Calculated properties

LDA run on CdI2-type nickel dioxide finished: theoretical smallest direct gap = 0.963 eV
PBE+D3(BJ) run on AlB7As8 (space group Imm2) finished: theoretical smallest direct gap = 0.642 eV
HSE06@PBE run on GeSn2N4 (space group P2_1/m), pressurized to 5 GPa finished: theoretical smallest direct gap = 2.068 eV
GLLB-SC run on β-silicon carbide, under biaxial strain of +3% in the (001) plane finished: theoretical smallest direct gap = 5.333 eV [experiment: unstrained SiC (cubic, F-43m): smallest direct gap = 6.0 eV (300 K)]
GLLB-SC run on SnGeSi2O8 (space group P3), +2.4% biaxial strain in the (0001) plane finished: theoretical smallest direct gap = 6.694 eV
PBE0 run on tin(II) iodide (SnI2) (space group R-3m), cell parameters taken from PbI2 finished: theoretical smallest direct gap = 3.000 eV [experiment: SnI2 (layered 2H-PbI2 type (1T) monolayer, P-3m1): band gap = 2.9 eV (monolayer, film, scanning tunnelling spectroscopy)]
HSE06@PBE run on InGaSSe (space group R3m) finished: theoretical smallest direct gap = 1.345 eV
HSE06@PBE run on ZnCdTe2 (space group P-4m2) finished: theoretical smallest direct gap = 1.691 eV
GW (G₀W₀@PBE) run on InAlP2 (space group P-4m2), -1% [001] uniaxial strain finished: theoretical smallest direct gap = 2.416 eV [experiment: Al0.5In0.5P (alloy, F-43m): smallest direct gap = 2.61 eV (film, 6e+17 carriers per cm³, p-type cladding layer in laser structure, photoreflectance)]
HSE06@PBE run on Si3Sn (space group P-4m2) finished: theoretical smallest direct gap = 1.040 eV
PBE+D3 run on Ga2SeS (space group P6_3mc), -1% [1-100] uniaxial strain finished: theoretical smallest direct gap = 1.099 eV
GW (G₀W₀@PBE) run on monoclinic hafnium oxide (space group P2_1/c) finished: theoretical smallest direct gap = 5.711 eV [experiment: smallest direct gap = 5.61 eV (monoclinic, powder, 300 K, diffuse reflectance)]